formula	space group	theory	result	expt.
rubidium manganese gold arsenide (RbMn2AuAs2)	#139	HSE06	calculated direct band gap 1.24 eV	-
lithium silver tin sulfide (LiAgSnS3)	#9	HSE06	calculated direct band gap 1.93 eV; calculated SOC-corrected band gap 1.92 eV	-
LN-type zinc metatitanate	-	r²SCANh	calculated direct band gap 4.30 eV; mass per unit volume 5.26 g/cm³	ZnTiO3 (R-3): band gap = 3.1 eV, density = 5.12 g/cm³ (298 K)
Sr6Mg2CO16B4	#203	HSE06	calculated direct band gap 5.05 eV	-
ordered Ba0.5Sr0.5Se0.5S0.5	#160	HSE06	calculated direct band gap 3.39 eV; mass per unit volume 4.38 g/cm³; formation energy with respect to competing phases 29 meV per atom	-
CaZnAsH	P3m1	r2SCAN	calculated direct band gap 1.91 eV	-
intermetallic ThCoBi	#216	HSE06	calculated direct band gap 1.74 eV	-
KCeIO6	P312	HSE06	calculated direct band gap 3.82 eV	-
SnBiSbO6	#149	HSE06	calculated direct band gap 3.92 eV; mass per unit volume 7.37 g/cm³; formation energy with respect to competing phases 18 meV per atom	-
ordered K0.2Na0.8Cl	#194	HSE06	calculated direct band gap 6.48 eV	-
rubidium zinc telluride (Rb2Zn3Te4)	#21	HSE06	calculated direct band gap 2.17 eV; mass per unit volume 4.87 g/cm³; formation energy with respect to competing phases 28 meV per atom	-
potassium copper gallium sulfide (KCu2GaS3)	#40	HSE06	calculated direct band gap 1.21 eV	-
PbBaBr3Cl	#31	HSE06	calculated direct band gap 4.33 eV; calculated SOC-corrected band gap 3.58 eV	-
cesium vanadium oxide (Cs3V5O14)	#157	PBEsol	calculated direct band gap 2.25 eV	-
barium hafnium sulfide (Ba2HfS4)	#139	HSE06	calculated direct band gap 1.83 eV	-
Th2N2Se	#194	HSE06	calculated direct band gap 2.44 eV; mass per unit volume 9.38 g/cm³	Th2N2Se (Ce2O2S type, P-3m1): density = 9.43 g/cm³ (X-ray density, X-ray diffraction)
rubidium mercury bromide (RbHgBr3)	#167	HSE06	calculated direct band gap 0.57 eV	-
calcium indium iodide (Ca2In3I7)	#71	HSE06	calculated direct band gap 1.52 eV	-
Zn2MoO7Te	#4	HSE06	calculated direct band gap 4.80 eV	-
LiAlSi	F-43m	r2SCAN	calculated direct band gap 1.97 eV	-
InSbBr6	C2	HSE06	calculated direct band gap 3.26 eV	-
tetragonal yttrium phosphate	-	HSE06	calculated direct band gap 8.08 eV	optical gap = 8.55 eV (powder, 7 K, exciton peak in VUV luminescence excitation spectrum)
CsCO2N4	#2	HSE06	calculated direct band gap 2.69 eV	-
lithium chromium sulfide (LiCrS2)	#164	r²SCAN+rVV10	calculated direct band gap 1.85 eV	-